{"compound": "Hf2V3Si4", "space_group": "P21/c", "method": "r2SCAN meta-GGA", "absorptive part of the interband relative permittivity at 0.5 eV": 53, "absorptive part of the interband relative permittivity at 0.75 eV": 49, "absorptive part of the interband relative permittivity at 1 eV": 36, "absorptive part of the interband relative permittivity at 1.25 eV": 28, "absorptive part of the interband relative permittivity at 1.5 eV": 25, "absorptive part of the interband relative permittivity at 2 eV": 18}
{"compound": "RbK3Zn2Sn2", "space_group": "Pm", "method": "r²SCAN shifted to the HSE06 gap", "calculated absorption onset energy minus bandgap [eV]": 0.36, "photon energy at which the direct absorption coefficient reaches 10 μm⁻¹ [eV]": 1.80, "α_dir(589 nm) [per μm]": 37, "maximum theoretical PV efficiency for a 0.5-micrometer-thick absorber (direct absorption only) [%]": 15.9}
{"compound": "HoRh2B2C", "space_group": "I4/mmm", "method": "r2SCAN meta-GGA", "bulk modulus [GPa]": 217}
{"compound": "YSnSi", "space_group": "Cmcm", "method": "r2SCAN meta-GGA", "remark": "metallic, and in good metals electrons carry most of the heat", "κe at 300 K (Wiedemann–Franz, PBEsol) [W/m·K]": 47, "Pugh's ductility index (B/G)": 1.57, "longitudinal sound velocity [km/s]": 4.91, "transverse sound velocity [km/s]": 2.88, "average elastic wave velocity vm [km/s]": 3.19, "Debye temperature (ΘD) [K]": 333, "minimum lattice thermal conductivity κ_min [W/m·K]": 0.73}
{"compound": "Cu3AlSe4", "space_group": "I-42m", "method": "r2SCAN meta-GGA", "g(EF) [per eV per atom]": 0.76}
{"compound": "molybdenum sulfide selenide", "space_group": "P-6m2", "method": "r²SCAN+rVV10", "Se-site Vzz [×10²¹ V/m²]": -9.95, "asymmetry parameter η of the Se EFG tensor": 0.00, "S-site Vzz [×10²¹ V/m²]": -5.78, "asymmetry parameter η of the S EFG tensor": 0.00, "magnitude of the S quadrupole coupling constant [MHz]": 9.70, "highest nuclear quadrupole resonance frequency of sulfur [MHz]": 4.85}
{"compound": "NaV(HPO4)2", "space_group": "C2/c", "method": "r²SCAN+U", "shear modulus of elasticity [GPa]": 30.6, "Young's modulus (Y) [GPa]": 79.6, "Poisson's ratio": 0.30, "crystallographic density Dx [g cm⁻³]": 2.80, "modulus of hydrostatic compression [GPa]": 49.2, "universal anisotropy factor AU": 5.1}
{"compound": "ScSe2", "space_group": "C2/m", "method": "r2SCAN meta-GGA", "me* [m0]": 0.51}
{"compound": "monoclinic lanthanum phosphate", "method": "r2SCAN meta-GGA", "La-site Vzz [×10²¹ V/m²]": 9.54, "asymmetry parameter η of the La EFG tensor": 0.70, "magnitude of the La quadrupole coupling constant [MHz]": 47.5, "highest nuclear quadrupole resonance frequency of lanthanum [MHz]": 9.64, "P-site Vzz [×10²¹ V/m²]": -0.97, "asymmetry parameter η of the P EFG tensor": 0.63}
{"compound": "Ti3NbNi12", "space_group": "P4/mmm", "method": "r2SCAN meta-GGA", "L* (CIELAB colour)": 84, "redness (a*)": 2, "b* coordinate in CIELAB colour space": -3, "chroma (C*ab)": 4}
{"compound": "NaMgVCl6", "space_group": "P-31c", "method": "r²SCAN+U shifted to the HSE06 gap", "n(0)": 1.75, "high-frequency dielectric constant": 3.07, "real refractive index (589 nm)": 1.79, "long-wavelength Δn": 0.027, "birefringence at 589 nm": 0.030, "V-number": 24}
{"compound": "EuB12H12", "space_group": "P31c", "method": "r2SCAN meta-GGA", "average net Bader charge per Eu atom [e]": 1.61, "average net Bader charge per B atom [e]": 0.50, "average net Bader charge per H atom [e]": -0.63}
{"compound": "Cu2AlF6", "space_group": "Pnnm", "method": "HSE06 hybrid DFT", "calculated bandgap energy [eV]": 0.52}
{"compound": "NbWMoMn", "space_group": "F-43m", "method": "r2SCAN meta-GGA", "wavelength of the reflectance dip [nm]": 540, "R at the reflectance dip [%]": 59}
{"compound": "C6H12O2", "space_group": "P-1", "method": "r²SCAN+rVV10", "mh* (16° from b) [m0]": 17, "hole effective mass mh* at 8° from [100] [m0]": 37}
{"compound": "HfV8W3", "space_group": "P3m1", "method": "r2SCAN meta-GGA", "shear modulus of elasticity [GPa]": 83.2, "Young's modulus (Y) [GPa]": 222, "Poisson's ratio": 0.33, "crystallographic density Dx [g cm⁻³]": 10.8, "modulus of hydrostatic compression [GPa]": 222, "universal anisotropy factor AU": 0.07}
{"compound": "Ti2RhIr5", "space_group": "Amm2", "method": "r2SCAN meta-GGA", "Ti 3d projected DOS at the Fermi level (states/eV per Ti atom)": 0.87, "Rh 4d projected DOS at the Fermi level (states/eV per Rh atom)": 0.49, "Ir 5d projected DOS at the Fermi level (states/eV per Ir atom)": 0.49}
{"compound": "CaCrSiO5", "space_group": "C2/c", "method": "r²SCAN+U shifted to the HSE06 gap", "n(0)": 2.95, "high-frequency dielectric constant": 8.73, "long-wavelength Δn": 2.429, "birefringence at 589 nm": 10.349, "photon energy at which the direct absorption coefficient reaches 1 μm⁻¹ [eV]": 1.99, "calculated absorption onset energy minus bandgap [eV]": 0.44}
{"compound": "Zn3Fe9(PO4)8", "space_group": "P-1", "method": "r²SCAN+U", "formation energy per atom [eV/atom]": -2.17}
{"compound": "Au8In3Ga2", "space_group": "C2/m", "method": "r2SCAN meta-GGA", "V/N [A^3/atom]": 20.0}
{"compound": "CsTa4S8", "space_group": "R-3m", "method": "r²SCAN+rVV10", "DOS at the Fermi level (SOC included) [per eV per atom]": 0.60}
{"compound": "YCrB4", "space_group": "Pbam", "method": "HSE06 hybrid DFT", "calculated bandgap energy [eV]": 0.00, "experiment": "band gap = 0.2 eV (orthorhombic YCrB4 type, 300 K, X-ray absorption and emission spectroscopy)"}
{"compound": "K2Ni3Se4", "space_group": "Fmmm", "method": "r2SCAN meta-GGA", "NN Ni–Se separation [Å]": 2.32, "NN K–Se separation [Å]": 3.49}
{"compound": "Cs2RbCdF6", "space_group": "Fm-3m", "method": "r2SCAN meta-GGA", "Cd 4d projected DOS at the Fermi level (states/eV per Cd atom)": 1.04, "F 2p projected DOS at the Fermi level (states/eV per F atom)": 0.73}